Ag(NH3)Br (space group P21/m, #11) | r²SCAN+rVV10 | mean atomic volume 13.3 Å³ per atom; vs experimental value: volume = 13.75 Å³/atom (100 K, diffraction)
YAcBi2O6 (space group R3) | r2SCAN | mean atomic volume 16.9 Å³ per atom